| Crystal | Symmetry | Case | experiment | Method | Remark | Result |
|---|---|---|---|---|---|---|
| KNbO3 (potassium metaniobate) | Amm2, orthorhombic | - | - | r2SCAN | - | magnetic moment per atom 0.00 μB/atom |
| Mn15Co21Zn2 | P-1, triclinic | - | - | r2SCAN | - | volumetric mass density 8.18 g/cm^3; energy relative to competing phases 68 meV/atom; crystal binding energy relative to isolated atoms 4.06 eV/atom; density of states at the Fermi level 0.64 per eV per atom |
| LiCuAl | P3m1, trigonal | - | - | r2SCAN | - | volume 13.1 A^3/atom |
| Co3PtAl4 | R-3m | - | - | r2SCAN | - | volumetric mass density 8.10 g/cm^3; crystal binding energy relative to isolated atoms 4.95 eV/atom; density of states at the Fermi level 0.21 per eV per atom |
| Ca2Zr3Ge4 | P2_1/c, monoclinic | - | - | PBEsol | - | magnetic moment per atom 0.00 μB/atom |
| orthorhombic bismuth orthotantalate | - | (0 1 0)-oriented surface | - | r2SCAN | - | semi-local DFT ionization potential (IP) 5.24 eV; EA (semi-local DFT) 1.70 eV |
| NaAg3Ge2O6 | P6_3/mcm, hexagonal | - | - | r2SCAN | - | volume 12.1 A^3/atom |
| Zr2Cd3 | I4/mmm, tetragonal | - | - | r2SCAN | - | volumetric mass density 8.07 g/cm^3; energy relative to competing phases 2 meV/atom; crystal binding energy relative to isolated atoms 3.06 eV/atom; density of states at the Fermi level 0.53 per eV per atom |
| Nb5CoGa2 | I4/mcm, tetragonal | - | - | r2SCAN | - | modulus of elasticity in shear 69 GPa; Young's modulus E 182 GPa |
| AcAg16Ga8Al7Se32 | P-4, tetragonal | - | - | HSEsol | - | formation energy from the elements -0.68 eV/atom |
| Sb3Te2S2 | C2/m, monoclinic | (1 0 -1)-oriented surface | - | r2SCAN+rVV10 | - | electron work function 4.29 eV |
| AlCrSbO6 | P42nm | - | - | r2SCAN+U | - | compression modulus 235 GPa |
| Zr3Al2C2 | R-3m, rhombohedral | - | - | r2SCAN | the magnetic order is undecided | magnetic moment per atom 0.10 μB/atom |
| TlIn2F7 | Cmmm, orthorhombic | (1 0 0)-oriented surface | - | r2SCAN+rVV10 | - | surface formation energy 0.51 J/m^2 |
| MgHgS2 | I-42d, tetragonal | - | - | r2SCAN+rVV10 | - | volume 23.9 A^3/atom |
| MgCdSi2P4 | I-4 | - | - | r2SCAN | - | volume 21.0 A^3/atom |
| NaCuO2 (sodium cuprate(III)) | P2_1/c, monoclinic | - | NaCuO2 (C2/m): volume = 11.45 Å³/atom (diffraction) | r2SCAN+U+rVV10 | - | volume 10.8 A^3/atom |
| NaAl3 | Cmcm | - | - | r2SCAN | - | magnetic moment per atom 0.00 μB/atom |
| Cu2Cd2Zn2GeS7 | Imm2, orthorhombic | - | - | r2SCAN | - | volume 20.5 A^3/atom |
| LaOI | P4/nmm | - | optical gap = 4.82 eV (powder, diffuse reflectance edge) | r2SCAN | - | calculated VBM–CBM gap 3.82 eV |
| AgTaF8 | Cmmm, orthorhombic | - | - | HSE06 | - | calculated VBM–CBM gap 2.56 eV |
| Bi2Zr9N6 | P-62m, hexagonal | - | - | r2SCAN | - | modulus of elasticity in shear 79 GPa; Young's modulus E 203 GPa |
| Sc3Ti4WN8 | R-3m, rhombohedral | (01-12)-oriented surface | - | RPBE | - | H adsorption energy (RPBE) -0.48 eV |
| Ni3Cu6Ag2Au2Al6 | Cmmm, orthorhombic | - | - | r2SCAN | - | formation energy from the elements -0.31 eV/atom |